Q: What does PET-OMat-S (machine-learned potential) give for tetragonal zircon BiVO4 (I41/amd)?
A: The volume is 15 Å³/atom.
As measured, it has a volume of 14.63 Å³/atom (diffraction).